Simulation summary

When Nd2NiO4 (P42/ncm) is measured, the ordered moment is 3.2 μB (for Nd, at 1.5 K, by neutron diffraction, on a polycrystal).
Q: What does r2SCAN give for LTT Nd2NiO4 (remark: 4f moments left out)?
A: The highest magnetic moment on any atom is 1.52 μ_B, the saturation magnetisation μ_0M_s is 0.00 T and the magnetic energy difference ΔE = E_other − EFM (lowest-energy other order) is -182 meV per magnetic atom.

Task: estimate the r2SCAN result for Sc2Zr3N4 (space group P-3m1).
Answer: highest magnetic moment on any atom 0.11 μ_B, saturation magnetisation μ_0M_s 0.00 T, abs(P(EF)) 0.00 % and magnetic energy difference ΔE = E_other − EFM (lowest-energy other order) -27.3 meV per magnetic atom

Q: What does r2SCAN give for SrGd2Se4 (space group No. 122)?
A: The highest magnetic moment on any atom is 7.00 μ_B, the saturation magnetisation μ_0M_s is 0.00 T and the magnetic energy difference ΔE = E_other − EFM (lowest-energy other order) is -3 meV per magnetic atom.

Q: What does r2SCAN give for Lu3Th (space group No. 194) (remark: the magnetic order is undecided)?
A: The highest magnetic moment on any atom is 0.21 μ_B, the saturation magnetisation μ_0M_s is 0.09 T and the abs(P(EF)) is 8 %.

Q: What does r2SCAN give for Ti2NbBi (space group No. 131)?
A: The highest magnetic moment on any atom is 0.62 μ_B, the saturation magnetisation μ_0M_s is 0.27 T, the abs(P(EF)) is 37 % and the magnetic energy difference ΔE = E_other − EFM (lowest-energy other order) is 14 meV per magnetic atom.

Q: What does r2SCAN give for Ni6GaAs (space group No. 225) (remark: the magnetic order is undecided)?
A: The highest magnetic moment on any atom is 0.13 μ_B, the saturation magnetisation μ_0M_s is 0.09 T, the abs(P(EF)) is 49 % and the magnetic energy difference ΔE = E_other − EFM (lowest-energy other order) is 0.0 meV per magnetic atom.

Q: What does r2SCAN+rVV10 give for Ho2FeAl3 (space group R-3m) (remark: 4f moments left out)?
A: The highest magnetic moment on any atom is 2.78 μ_B, the saturation magnetisation μ_0M_s is 0.26 T, the abs(P(EF)) is 21 % and the magnetic energy difference ΔE = E_other − EFM (lowest-energy other order) is 17 meV per magnetic atom.

Q: What does r2SCAN+U give for Cu11Mn13O32 (space group No. 146)?
A: The highest magnetic moment on any atom is 4.19 μ_B, the saturation magnetisation μ_0M_s is 0.57 T and the magnetic energy difference ΔE = E_other − EFM (lowest-energy other order) is -20 meV per magnetic atom.

Task: estimate the r2SCAN result for Gd4Mo4O11 (space group No. 55) (remark: the magnetic order is undecided).
Answer: highest magnetic moment on any atom 6.86 μ_B, saturation magnetisation μ_0M_s 0.00 T and magnetic energy difference ΔE = E_other − EFM (lowest-energy other order) -4 meV per magnetic atom

Task: estimate the r2SCAN result for Ti3MnFe2Co2 (space group No. 166).
Answer: highest magnetic moment on any atom 3.31 μ_B, saturation magnetisation μ_0M_s 0.60 T, abs(P(EF)) 55 % and magnetic energy difference ΔE = E_other − EFM (lowest-energy other order) 24 meV per magnetic atom

Q: What does r2SCAN+U give for Sc3CrO6 (space group No. 148) (remark: the magnetic order is undecided)?
A: The highest magnetic moment on any atom is 2.46 μ_B, the saturation magnetisation μ_0M_s is 0.31 T and the magnetic energy difference ΔE = E_other − EFM (lowest-energy other order) is -0.2 meV per magnetic atom.

Q: What does r2SCAN+U give for Ag3NiF6 (space group No. 14)?
A: The highest magnetic moment on any atom is 1.68 μ_B, the saturation magnetisation μ_0M_s is 0.09 T and the magnetic energy difference ΔE = E_other − EFM (lowest-energy other order) is 2 meV per magnetic atom.

Experiment gives Mn3O4 (I41/amd) an ordered moment of 4.65 μB (for Mn, the largest, on the Mn²⁺ site, at 4.2 K, by neutron diffraction) and a saturation magnetisation of 0.274 T (body-centred tetragonal, 0 K).
Q: What does r2SCANh give for hausmannite (manganese(II,III) oxide)?
A: The highest magnetic moment on any atom is 4.01 μ_B, the saturation magnetisation μ_0M_s is 0.00 T and the magnetic energy difference ΔE = E_other − EFM (lowest-energy other order) is -63 meV per magnetic atom.

Q: What does r2SCAN give for ZnHfTe (space group No. 129) (remark: the magnetic order is undecided)?
A: The highest magnetic moment on any atom is 0.21 μ_B, the saturation magnetisation μ_0M_s is 0.08 T, the abs(P(EF)) is 21 % and the magnetic energy difference ΔE = E_other − EFM (lowest-energy other order) is 0.9 meV per magnetic atom.

Task: estimate the r2SCANh result for wolframite-type manganese molybdate.
Answer: highest magnetic moment on any atom 4.09 μ_B, saturation magnetisation μ_0M_s 0.00 T and magnetic energy difference ΔE = E_other − EFM (lowest-energy other order) -20 meV per magnetic atom

Task: estimate the r2SCAN result for Sr3Fe2MoO9 (space group No. 12).
Answer: highest magnetic moment on any atom 3.80 μ_B, saturation magnetisation μ_0M_s 0.00 T and magnetic energy difference ΔE = E_other − EFM (lowest-energy other order) -181 meV per magnetic atom